## CuN2Na5 (I4/mmm, #139), +1% [001] uniaxial strain, lateral dimensions fixed
WC results
mean density of states in a window of roughly ±0.2 eV centred on EF: 0.427 states/eV per atom
energy difference ΔE with respect to the unstrained lattice: 0.837 meV atom⁻¹
uniaxial stress (+ tensile, − compressive): 1.118 GPa

## Al3Cd7 (C2/m, #12)
DFT-PBEsol results
remark: doubtful: the k-mesh, or the interpolation on it, may be too coarse
mean density of states in a window of roughly ±0.2 eV centred on EF: 0.337 states/eV per atom

## monteponite (cadmium monoxide), +1% equibiaxial strain in (001)
DFT-PBEsol results
mean density of states in a window of roughly ±0.2 eV centred on EF: 0.198 states/eV per atom
average vF: 2.318 10⁵ m/s
energy difference ΔE with respect to the unstrained lattice: 1.516 meV atom⁻¹
avg. in-plane stress (+ = tension): 1.945 GPa

## Mo5NbW4 (P4/mmm, #123), uniaxial strain ε = -2% along [001]
DFT (r2SCAN) results
mean density of states in a window of roughly ±0.2 eV centred on EF: 0.555 states/eV per atom
energy difference ΔE with respect to the unstrained lattice: 9.511 meV atom⁻¹
uniaxial stress (+ tensile, − compressive): -9.394 GPa

## Fe7Ge (I4/mmm, #139)
DFT (r2SCAN) results
mean density of states in a window of roughly ±0.2 eV centred on EF: 0.485 states/eV per atom
spin polarisation near the Fermi level: -25.09 %
largest local magnetic moment (spin contribution): 2.662 Bohr magnetons

## HfRh5 (Cmmm, #65), +1% equibiaxial strain in (001)
HSE12s results
mean density of states in a window of roughly ±0.2 eV centred on EF: 0.688 states/eV per atom
energy difference ΔE with respect to the unstrained lattice: 3.585 meV atom⁻¹
avg. in-plane stress (+ = tension): 3.820 GPa

## Y2Ti2Rh3 (R-3m), on the lattice of Y2Hf2Rh3
DFT-PBEsol results
mean density of states in a window of roughly ±0.2 eV centred on EF: 0.754 states/eV per atom

## chromium ditelluride (CrTe2) (Pnnm, #58)
DFT (r2SCAN) results
remark: not the ground state
mean density of states in a window of roughly ±0.2 eV centred on EF: 0.482 states/eV per atom
largest local magnetic moment (spin contribution): 2.595 Bohr magnetons

## Nb2WCo4Cu (Pmmm)
DFT-PBEsol results
mean density of states in a window of roughly ±0.2 eV centred on EF: 0.856 states/eV per atom

## Se4SnTa (C2/m, #12)
MS-PBEl results
mean density of states in a window of roughly ±0.2 eV centred on EF: 0.389 states/eV per atom

## Pt4W (I4/m, #87)
HISS results
mean density of states in a window of roughly ±0.2 eV centred on EF: 0.546 states/eV per atom

## Co2GeMn (Fm-3m, #225), +1% equibiaxial strain in (111)
HISS results
mean density of states in a window of roughly ±0.2 eV centred on EF: 0.348 states/eV per atom
spin polarisation near the Fermi level: -48.27 %
largest local magnetic moment (spin contribution): 4.231 Bohr magnetons
experiment: unstrained Co2GeMn (Fm-3m): ordered moment 3.25 μB (for Mn, XMCD)